According to DFT (r2SCAN), LiAlSi2C3 in Cmc2_1 has a mean atomic volume of 10.0 A^3/atom. According to DFT (r2SCAN), ordered Li2MgHf0.5Zr1.5N4 in R-3m has a shear modulus of 127 GPa and a Young's modulus E of 303 GPa. At the DFT (r2SCAN) level, Sc2MgC in R-3m shows a site magnetic moment (max.) of 0.10 μB, a saturation magnetization of 0.00 T, an absolute value of the spin polarization at EF of 0.00 % and an energy gain of the FM state over the most stable alternative spin configuration of -13 meV per magnetic atom. At the BEEF-vdW level, Nb3NiIr4 in I4/mmm shows an enthalpy of formation of -0.44 eV per atom. According to DFT (r2SCAN), delafossite PdCrO2 has a site magnetic moment (max.) of 2.34 μB, a saturation magnetization of 0.00 T, an absolute value of the spin polarization at EF of 0.00 % and an energy gain of the FM state over the most stable alternative spin configuration of -38 meV per magnetic atom. As measured, it has an ordered moment of 2.2 μB (delafossite, single crystal, for Cr, 2 K, single-crystal neutron diffraction). According to DFT (r2SCAN), Ir2Sn2Sb in P6_3/mmc has an enthalpy of formation of -0.25 eV per atom. According to DFT (r2SCAN), Ta7W6Bi2 in P4/mmm has a ρ of 15.82 g cm⁻³, a formation energy with respect to competing phases of 55 meV per atom, a cohesive energy per atom of 7.24 eV per atom and a density of states at the Fermi energy of 0.65 per eV per atom. At the HSE06+D3 level, W4Mo3Se24S14 in P3 shows a calculated band gap of 1.74 eV. At the RPA, on RPBE's structures level, the (0001) surface of ScAg3Hg2 in P-62m (sites: 1) shows an E_ads(H) from the RPA of 0.32 eV, an adsorption energy of CO in the random phase approximation of -0.63 eV and an adsorption energy difference (H minus CO) in the random phase approximation of 0.95 eV. At the r2SCAN+rVV10 level, CsZn3I7 in P3m1 shows a mean atomic volume of 38.6 A^3/atom. According to the study of a defect (r2SCAN+rVV10, against HSE06's band edges), an As-on-S antisite defect (As_S) in As2S15 in C2/c has an energy of formation of the defect with the Fermi energy at the gap centre, in the growth limit that favours it of 1.18 eV. At the DFT (PBEsol) level, NbIr in P4/mmm shows a bulk modulus K of 283 GPa. As measured, it has a bulk modulus of 301 GPa (CuAu type). According to r2SCAN+rVV10, the (001) surface of K2SbOF5 in C2/m has an ionization potential (IP) of 6.43 eV. At the hybrid DFT (HSE06) level, P4O6 (tetraphosphorus hexaoxide) in P2_1/m shows a calculated band gap of 4.70 eV. At the r2SCAN+rVV10 level, BeSnP2 in Pna2_1 shows a net magnetic moment μ of 0.00 Bohr magnetons per atom. According to DFT (r2SCAN), YRu2P2 in I4/mmm has a bulk modulus K of 171 GPa.